Computed values

[MS2] K₃P (P6₃/mmc) (remark: doubtful: it includes the strain energy of another functional's geometry): formation energy per atom = -0.3 eV/atom
[EAM (force field)] WNi2Cu (Fm-3m): shear modulus (VRH average) = 37.84 GPa, Young's modulus (Voigt–Reuss–Hill average) = 105.4 GPa, C11 = 170.4 GPa, C12 = 161.0 GPa, C44 = 104.5 GPa, ν (Hill average) = 0.393
[GGA-PBEsol] ErV (P6̄m2): formation energy per atom = 0.6 eV/atom
[r2SCANh] IPbSbSr (R3m), in the SrPbAsI lattice: theoretical Eg (direct) = 2.156 eV
[PBE+D3(BJ)] trigonal Te (P3121), -2.4% biaxial strain in the (0001) plane, other dimensions held: minimum optical phonon frequency ω_min at the Γ point (imaginary modes negative) = 82.67 cm-1
[GGA-PBEsol] B₃InP₄ (P4̄3m) (remark: without LO-TO splitting): highest phonon wavenumber at q = 0 (without LO–TO splitting) = 644 cm-1
[r²SCAN] O₆SnTi₂ (C222): volume = 21 Å³/atom
[r²SCAN] zinc-blende GaN (F-43m): average ε∞ = 5.504 [expt.: electronic permittivity = 5.35 (zinc blende, single crystal, 300 K)]
[r²SCAN] hieratite (F₆K₂Si): theoretical bandgap = 8.6 eV [expt.: optical gap = 9.6 eV (powder, 7.3 K, exciton peak in synchrotron VUV luminescence excitation spectrum)]
[GGA-PBE] InSe, two-dimensional (2D) nanosheet, +1% in-plane biaxial strain: CBM depth below vacuum = 4.7 eV
[CHGNet 0.3.0 (machine-learned potential)] ordered Ga₀.₁₂₅Al₀.₈₇₅N (Cm), at a pressure of 2.5 GPa: volume = 11 Å³/atom
[GGA-PBEsol] HfO₆Pb₂Zr (Amm2), in the Pb₂ZrTiO₆ lattice: average distance from each atom to its closest neighbor = 2.099 angstrom, avg. NN distance at the Hf site (5 neighbors) = 2.014 angstrom